DFT results

HSE12s gives W2IrNi [Pmm2] (uniaxial [100] strain of -3%) a calculated band gap of 0.00 eV. vdW-DF-C09 predicts that LaAlSe2 [P2_1/m] has a calculated band gap of 0.76 eV. DFT-PBEsol predicts that K2ZnGeCl6 [R3] (+3% biaxial strain in the (10-10) plane) has a mean atomic volume of 31.9 Å^3/atom. DFT-PBEsol predicts that Ba2CaB2Se5S [P1] has an isotropic aggregate V_P of 3.557 km/s, an isotropic aggregate V_S of 1.783 km/s and a Debye temperature (elastic) of 201.1 K. HISS predicts that R-Nb2O5 [C2/m] has a calculated band gap of 4.56 eV. Measurements on Nb2O5 (orthorhombic T-phase, Pbam) find a band gap of 3.42 eV (powder, UV-vis spectroscopy). DFT-r2SCAN predicts that chalcopyrite MgSiAs2 [I-42d] has a mean atomic volume of 23.4 Å^3/atom. PET-MAD-S 1.6 (machine-learned potential) gives Ca4OS3 [Pmn2_1] (strained +2.4% in shear between [100] and [010]) (remark: without LO-TO splitting) a top zone-centre optical mode of 375 cm⁻¹. DFT-r2SCAN predicts that BaCdBO3F [P-6] (remark: without LO-TO splitting) has a top zone-centre optical mode of 1239 cm⁻¹. optB88-vdW predicts that PdAuAg [I4mm] has an E_form of -0.08 eV per atom. MS-PBEl predicts that Sc2C3N6 [R-3c] has a mean atomic volume of 14.0 Å^3/atom. WC gives TaCu [P4/mmm] an ab-plane ρ × λ of 4.834 10⁻¹⁶ Ω m² and a ρλ along the c-axis of 14.25 10⁻¹⁶ Ω m². DFT-PBEsol predicts that LaLi2InO4 [P-3m1] has a second-order elastic constant C11 of 135.0 GPa, a second-order elastic constant C12 of 74.62 GPa, a second-order elastic constant C13 of 52.78 GPa, a second-order elastic constant C33 of 195.8 GPa and a second-order elastic constant C44 of -1.92 GPa. DFT-r2SCAN predicts that MgZnCdHgSe4 [I-4] has an effective mass of electrons of 0.12 mₑ. DFT-HSE06 gives MnTaGaC [P-3m1] (remark: doubtful; without LO-TO splitting) a top zone-centre optical mode of 716 cm⁻¹. DFT-r2SCAN predicts that In3Al2P2Sb3 [R3m] (under biaxial strain of +3% in the (0001) plane) (remark: without LO-TO splitting) has a top zone-centre optical mode of 415 cm⁻¹. PET-MAD-S 1.6 (machine-learned potential) predicts that Cd2Zn2S3Se [Pmm2] has an E_form of -0.88 eV per atom. rVV10 gives MoPt2S6 [C2/m] (remark: without LO-TO splitting) a top zone-centre optical mode of 324 cm⁻¹. DFT-HSE06 predicts that Pb4Cd2Se5Te [P-3m1] (under biaxial strain of -0.75% in the (0001) plane) has a mean atomic volume of 27.8 Å^3/atom. DFT-PBEsol predicts that Sr4OSe3 [Pmmm] has a K_0 of 51 GPa. DFT-PBEsol gives Cu2AlGaSe2Te2 [C2] a mean atomic volume of 24.0 Å^3/atom. DFT-r2SCAN predicts that HfPbGe2O8 [Pmmm] has an effective mass of electrons of 0.23 mₑ. DFT-PBEsol gives Ba3SrO8 [Immm] an ε(0) of 18.9. DFT (LDA) gives antimony pentoxide [Fdd2] (under biaxial strain of +2% in the (001) plane) a calculated direct band gap of 1.064 eV. DFT-PBEsol gives Pd5Sn [C2/m] an E_form of -0.38 eV per atom. LAK predicts that Ti2Ni5Pd [C222] (remark: doubtful: it includes the strain energy of another functional's geometry) has an enthalpy of mixing ΔH_mix from the I4/mmm end members TiPd3 and TiNi3 of 35.36 meV/atom. r2SCAN+rVV10 gives magnetite (iron(II,III) oxide) [Fd-3m] a magnetic moment per atom of 2.00 μB/atom. Experimentally, Fe3O4 (Fd-3m) has a saturation moment per atom of 0.586 μB (magnetite, 0 K). DFT-PBEsol gives RaAu2Cl6 [Immm] a mean density of states in a window of roughly ±0.2 eV centred on E_F of 0.144 states/eV per atom, a Hill-averaged shear modulus G_H of 7.38 GPa, a Young's modulus (Voigt–Reuss–Hill average) of 20.57 GPa, a Hill-averaged Poisson ratio of 0.394, an isotropic aggregate V_P of 2.748 km/s and an isotropic aggregate V_S of 1.149 km/s. r2SCAN+D3(BJ) gives SrZnNBr [R-3m] (remark: doubtful: it includes the strain energy of another functional's geometry) an E_form of -0.91 eV per atom. DFT-r2SCAN predicts that CsAuSe3 [C2/c] has an average high-frequency dielectric constant of 5.951 and a n_∞ (orientational average) of 2.439. HSE12 predicts that TiMo2Nb3C3 [R3] has a calculated band gap of 0.00 eV. BEEF-vdW predicts that TiRh3 [Pm-3m] (+3% uniaxial strain along [111]) (remark: without LO-TO splitting) has a top zone-centre optical mode of 224 cm⁻¹. PET-OMAD-S (machine-learned potential) predicts that K3TlBr4 [Pm-3m] has a K_0 of 17 GPa.